Simulation summary

compound & space group & method & cell volume per atom [Å^3/atom] & experiment \\
\hline
CaIn$_{2}$Te$_{4}$ & I$\bar{4}$ & r²SCAN+rVV10 & 36 & - \\
2H-CuAlO$_{2}$ & P6$_{3}$/mmc & PBE & 10 & volume = 9.99 Å³/atom (diffraction) \\